{"compound": "rock-salt NaF", "space_group": "Fm-3m", "expt.": "volume = 12.44 Å³/atom (303 K, diffraction)", "method": "PBE+D3(BJ)", "volume [A^3/atom]": 12.4}
{"compound": "C", "space_group": "#227", "system": "under uniaxial strain of +1.6% in the [001] direction", "expt.": "unstrained C (diamond, Fd-3m): smallest direct gap = 7.4 eV (single crystal, 300 K, type IIa, optical)", "method": "PBE0", "computed E_g^dir [eV]": 7.549}
{"compound": "Ti4CN3", "space_group": "#221", "method": "revPBE", "density of states N(E) averaged over approximately E_F ± 0.2 eV [states/eV per atom]": 0.375}
{"compound": "gray tin (Sn)", "system": "+1.5% equibiaxial strain in (110)", "expt.": "unstrained Sn (Fd-3m): volume = 34.19 Å³/atom (diffraction)", "method": "DFT-r2SCAN", "volume [A^3/atom]": 36.2}